Calculated properties

CaScGaC2 (P-4m2) by GGA-PBEsol -> volume 16.4 Å³/atom
RbKH2 (P4/mmm) by GGA-PBE -> volume 25.3 Å³/atom
tetragonal Cr5B3 (I4/mcm, No. 140), uniaxially strained by -2.4% along [001] by PET-OMAD-S (machine-learned potential) -> volume 8.8 Å³/atom; vs experiment: unstrained Cr5B3 (I4/mcm): volume = 9.91 Å³/atom (diffraction)
Cu3Au-type TiPt3 by MEAM (force field) -> volume 15.3 Å³/atom; vs experiment: volume = 14.80 Å³/atom (diffraction)
trigonal Bi3TeSe2 (P-3m1, No. 164), -1.5% isotropic strain within the (0001) plane by GFN1-xTB (tight binding) -> volume 27.9 Å³/atom
monoclinic ordered GaP0.5As0.5 (C2/m, No. 12) by GGA-PBEsol -> volume 21.6 Å³/atom
rhombohedral ordered Ga0.5Al0.125In0.375P (R3m, No. 160) by MACE-MPA-0 (machine-learned potential) -> volume 23.1 Å³/atom
rhombohedral ordered AlP0.4As0.6 (R3m, No. 160), -1% isotropic strain within the (0001) plane by PBE+D3(BJ) -> volume 21.5 Å³/atom
Lu2Si2O7 (C2/m), -1% biaxial strain in the (010) plane by GGA-PBEsol -> volume 12.4 Å³/atom; vs experiment: unstrained Lu2Si2O7 (C2/m): volume = 12.51 Å³/atom (293 K, diffraction)
tetragonal MnFe2Pd4Ni5 (P4mm, No. 99), -3.6% isotropic strain within the (110) plane by PET-OMat-S (machine-learned potential) -> volume 12.2 Å³/atom
Ba3CoTa2O9 (P-3m1) by GGA-PBEsol -> volume 13.3 Å³/atom
trigonal ordered In0.5Al0.5Se0.5Te0.5 (P3m1, No. 156), -0.8% isotropic strain within the (0001) plane by rev-vdW-DF2 -> volume 30.1 Å³/atom
trigonal Ga3N2Sb (P3m1, No. 156) by PET-OMat-S (machine-learned potential) -> volume 16.8 Å³/atom
rhombohedral ZrSi6C4Ge3 (R3m, No. 160) by DFT-LDA -> volume 14.3 Å³/atom
B2 ScRu (Pm-3m) by GGA-PBE -> volume 16.6 Å³/atom; vs experiment: volume = 16.43 Å³/atom (diffraction)
Al6P5As (P3m1), at 1 GPa by PET-OMAD-S (machine-learned potential) -> volume 20.6 Å³/atom
Au3CuSn4 (P2/m) by GGA-PBEsol -> volume 21.5 Å³/atom
monoclinic SnGeO3 (Cm, No. 8) by GGA-PBE -> volume 15.1 Å³/atom
monoclinic In4Al2P3Sb3 (Cm, No. 8) by PET-OMat-S (machine-learned potential) -> volume 28.9 Å³/atom
Cu4TiS4 (I-42m) by GGA-PBEsol -> volume 16.7 Å³/atom
Mg2Cu3O5 (Imm2) by DFT-LDA -> volume 11.2 Å³/atom
PdSe (Fm-3m) by GGA-PBEsol -> volume 17.6 Å³/atom; vs experiment: PdSe (P42/mbc): volume = 19.50 Å³/atom (153 K, diffraction)
monoclinic ordered CdSe0.25S0.25Te0.5 (Pm, No. 6), -1.2% isotropic strain within the (001) plane by r²SCAN -> volume 30.7 Å³/atom
cubic perovskite TlNiF3 by GGA-PBE -> volume 14.2 Å³/atom